Simulation summary

PBE predicts that HfZr3O8 in Amm2 (at 10 GPa) has a m_e* of 0.81 m₀.
r2SCAN gives ordered Zr0.5Ti0.5C in P-6m2, hexagonal (remark: doubtful: it includes the strain energy of another functional's geometry) a formation energy per atom of -0.85 eV per atom.
AM05 gives HfMoN2 in P3m1, trigonal an electronic DOS in a window of about ±0.4 eV centered on the Fermi energy of 0.360 states/eV per atom.
PET-OMat-S (machine-learned potential) gives ordered HgS0.5Te0.5 in P3m1, trigonal (under uniaxial strain of +2% in the [0001] direction, other dimensions fixed) (remark: without LO-TO splitting) a top zone-centre optical mode of 211 cm⁻¹.
PBEsol predicts that PbZnSSe in P4/mmm, tetragonal has a Debye temperature (elastic) of 240.4 K.
PBE gives cubic perovskite lanthanum aluminate an average volume per atom of 11.1 Å^3/atom. In the lab, it shows a volume of 11.11 Å³/atom (diffraction).
LAK gives ordered Sn0.5Ge0.25Si0.25O2 in P-4m2, tetragonal a m_e* of 0.42 m₀.
HSE06 predicts that cubic BaZrO3 in Pm-3m (at 3 GPa) has a theoretical VBM–CBM gap of 4.72 eV. Measurements on BaZrO3 (perovskite, Pm-3m) at ambient pressure find a band gap of 5.0 eV (powder, optical spectroscopy).
LDA predicts that Pt4GeV in P-6m2 (-2.4% biaxial strain in the (0001) plane) has an electronic DOS in a window of about ±0.2 eV centered on the Fermi energy of 1.042 states/eV per atom, a spin polarization around the Fermi energy of 29.25 % and a largest local magnetic moment (spin contribution) of 0.748 μB.
MACE-MPA-0+D3(BJ) (machine-learned potential) predicts that Ta2O5 in I4/mmm (remark: doubtful) has a relative energy E_rel (reference: Pmm2 structure) of 151.5 meV per atom.
GW (G₀W₀@PBE) gives ordered In0.25Sc0.75N in P-6m2, hexagonal a theoretical lowest direct bandgap of 1.807 eV.
PBE predicts that LaNbO4 (lanthanum niobate) in Pmc21, orthorhombic (using the YNbO4 cell parameters) has a hole effective mass m_h* harmonically averaged over directions of 1.271 m₀.